Calculated properties

H-type La2Si2O7 [P-1] | PBEsol | V/N 13 A^3/atom; vs lab value: volume = 13.17 Å³/atom (diffraction)
tetragonal Au15AgSn4 [P4/mmm, no. 123] | PBEsol | V/N 18 A^3/atom
CaCu4In [F-43m], at 4 GPa | PET-OMAD-S (machine-learned potential) | V/N 15 A^3/atom
Pd2Zn3 [P-3m1], +3% biaxial strain in the (0001) plane | SevenNet-0 (machine-learned potential) | V/N 17 A^3/atom
monoclinic V8CrMn [C2/m, no. 12] | HSE06 | V/N 13 A^3/atom
trigonal GePbC2 [P3m1, no. 156], at 2 GPa | LDA | V/N 15 A^3/atom
hexagonal ScV2 [P6/mmm, no. 191], +3% equibiaxial strain in (0001) | optPBE-vdW | V/N 17 A^3/atom
triclinic ordered Zr0.5Ti1.5B [P-1, no. 2], +0.75% equibiaxial strain in (100) | r2SCAN+D3(BJ)-ATM | V/N 14 A^3/atom
tetragonal W3Al [P4/mmm, no. 123] | PET-OMat-S (machine-learned potential) | V/N 16 A^3/atom
trigonal FeCoAl [P3m1, no. 156] | PBEsol | V/N 11 A^3/atom
monoclinic CH7N7O4 [Pc, no. 7] | PET-OMAD-S+D3(BJ) (machine-learned potential) | V/N 9 A^3/atom; vs lab value: volume = 9.59 Å³/atom (293 K, diffraction)
tetragonal Fe4Ni5 [I4/mmm, no. 139] | PBEsol | V/N 11 A^3/atom
trigonal B5AlP5As [P3m1, no. 156], +1.5% [11-20] uniaxial strain | PET-OMat-S (machine-learned potential) | V/N 14 A^3/atom
L12 Ni3Fe, +1.5% equibiaxial strain in (111) | MACE-MPA-0 (machine-learned potential) | V/N 11 A^3/atom; vs lab value: unstrained Ni3Fe (Pm-3m): volume = 11.14 Å³/atom (diffraction)
tetragonal Cu4O3 [I41/amd, no. 141] | MACE-MPA-0 (machine-learned potential) | V/N 12 A^3/atom; vs lab value: volume = 12.09 Å³/atom (diffraction)
trigonal LaScAg2Cd2As4 [P3m1, no. 156] | PBEsol | V/N 22 A^3/atom
BaGd2NiO5 [Immm] | PBEsol | V/N 14 A^3/atom; vs lab value: volume = 14.07 Å³/atom (diffraction)
trigonal YGaI [P-3m1, no. 164] | rev-vdW-DF2 | V/N 28 A^3/atom
In3GaS4Te2 [Cm], at 3 GPa | PBEsol | V/N 26 A^3/atom
Zr3NbAl2C2 [P3m1] | N12 | V/N 16 A^3/atom
trigonal CdZn5S5Se [P3m1, no. 156] | PET-OMAD-S (machine-learned potential) | V/N 21 A^3/atom
tetragonal Mn2RuGa3 [P4/mmm, no. 123] | PBEsol (remark: doubtful: it relaxed to a cell whose proportions differ from the given one's by over 8%) | V/N 13 A^3/atom
hexagonal Ba3SrTa2O9 [P63/m, no. 176], at 9 GPa | r2SCAN | V/N 15 A^3/atom; vs lab value: Ba3SrTa2O9 (P63/m) at ambient pressure: volume = 16.35 Å³/atom (diffraction)
X2-yttrium orthosilicate [C2/c, no. 15], +1.5% equibiaxial strain in (010) | r2SCAN | V/N 14 A^3/atom; vs lab value: unstrained Y2SiO5 (C2/c): volume = 13.83 Å³/atom (diffraction)
RuPd4IrSi3 [Amm2] | N12 | V/N 14 A^3/atom
monoclinic Ca2Sc3S6 [C2/m, no. 12] | r2SCAN | V/N 21 A^3/atom
Hf3IrPdIn3 [P-6], +1% biaxial strain in the (11-20) plane | PBEsol | V/N 20 A^3/atom
ReAu3Cu [C2/c] | r2SCAN (remark: doubtful) | V/N 16 A^3/atom
rhombohedral PbZnTe2 [R-3m, no. 166], at 1 GPa | PBEsol | V/N 27 A^3/atom
delafossite YCuO2 [R-3m], -2.4% biaxial strain in the (10-10) plane | PET-OMAD-S (machine-learned potential) | V/N 15 A^3/atom
monoclinic Pt10NiPd [P2/m, no. 10] | HSE06 (remark: doubtful) | V/N 15 A^3/atom
Zr5Cu3 [P4/mmm], +0.5% biaxial strain in the (001) plane | PBEsol | V/N 18 A^3/atom